Simulation summary

- cubic Mn3GaN [Pm-3m], FM ordering: DFT-HSE06 calculated band-gap energy 0.0 eV
- rhombohedral K3Li3PAs [R3m], (0001) plane strained biaxially by +1.6%: DFT-PBE calculated band-gap energy 1.0 eV
- trigonal Y5AsSe3Te3 [P3m1], with the lattice vectors of Bi5AsSe3Te3: PBE+D3(BJ) calculated band-gap energy 0.0 eV
- InGaAl2P4 [Pm], -1.5% uniaxial strain along [010]: DFT-r2SCAN calculated band-gap energy 1.8 eV
- ZB GaAs: HSE06@PBE calculated band-gap energy 1.3 eV [measured: band gap = 1.43 eV (zincblende)]
- Y2AlSi2 [Immm], +4.5% uniaxial strain along [010], other dimensions held: DFT (LDA) calculated band-gap energy 0.0 eV
- tetragonal K2BaGeO4 [I-4]: DFT-HSE06 calculated band-gap energy 4.4 eV
- Pb2TiSnO6 [P4/mmm], at 4 GPa: SCAN calculated band-gap energy 2.8 eV
- orthorhombic Ba2CdHgS4 [Pmn2_1]: HSE06@PBE calculated band-gap energy 2.4 eV
- Ni3SnPbS2 [R-3m]: DFT-PBEsol calculated band-gap energy 0.0 eV
- MgCdZn2Se4 [Pm], on the lattice of MgCdZn2S4: HSE06@PBE calculated band-gap energy 2.7 eV
- Si2N2O [Cmc21]: PBE+D3 calculated band-gap energy 5.1 eV
- monoclinic W3S5Se [Cm]: HSE06@PBE calculated band-gap energy 1.3 eV
- trigonal BaCd2P2 [P-3m1], (11-20) plane strained biaxially by +1%: PBE0 calculated band-gap energy 1.8 eV [measured: unstrained BaCd2P2 (P-3m1): band gap = 1.46 eV (powder, photoluminescence)]
- orthorhombic Au2PbBi2 [Cmcm], with the lattice vectors of Au2PbSb2: optB88-vdW calculated band-gap energy 0.0 eV
- hexagonal Rb5AgTe3 [P-62m], at 4 gigapascals: PBE+D3(BJ) calculated band-gap energy 0.9 eV
- trigonal PbSi5C5Sn [P3m1], at 2 gigapascals: DFT (LDA) calculated band-gap energy 0.0 eV
- trigonal In2GaAlN4 [P3m1], P3m1-type order, 40% pairs of dissimilar atoms: HSE06@PBE calculated band-gap energy 1.7 eV
- hP12-WB2 [P63/mmc], at 8 GPa: optB88-vdW calculated band-gap energy 0.0 eV [measured: WB2 (P63/mmc) at ambient pressure: band gap = 0 eV (metallic, no gap)]
- Ag3PO4 [C2/c], -2% biaxial strain in the (010) plane: DFT (LDA) calculated band-gap energy 0.4 eV
- rhombohedral NaAuC2N2 [R-3]: DFT-PBE calculated band-gap energy 1.8 eV
- rhombohedral Al5AsSb4 [R3m], (0001) plane strained biaxially by -2%: PBE+D4 calculated band-gap energy 0.5 eV
- wurtzite BeO [P6_3mc]: DFT-r2SCAN calculated band-gap energy 8.5 eV [measured: band gap = 10.5 eV]
- SnO2 [P6222]: DFT (LDA) calculated band-gap energy 2.0 eV [measured: SnO2 (tetragonal): band gap = 3.6 eV (bulk value)]
- tetragonal KCdBi [P4/nmm]: DFT-PBEsol calculated band-gap energy 0.0 eV
- orthorhombic SnPbO2 [Cmc2_1], (001) plane strained biaxially by +1.5%: HSE06@PBE calculated band-gap energy 2.2 eV
- AlIn4GaSe6, two-dimensional (2D) nanosheet: HSE06@PBE calculated band-gap energy 2.2 eV
- tetragonal CsPbBr2I [P4/mmm], (100) plane strained biaxially by -0.8%: GW (G0W0@PBE) calculated band-gap energy 2.0 eV
- orthorhombic Ag5AuIn2 [C222], uniaxial strain ε = -0.8% along [010]: DFT-PBE calculated band-gap energy 0.0 eV
- KLiSe2 [P63/mmc]: HSE06@PBE calculated band-gap energy 1.6 eV
- trigonal Ti2VS4Se2 [P3m1], (0001) plane strained biaxially by -3%: DFT-HSE06 calculated band-gap energy 0.0 eV
- Ga2Sb2SeS2Te3, sheet: HSEsol calculated band-gap energy 0.0 eV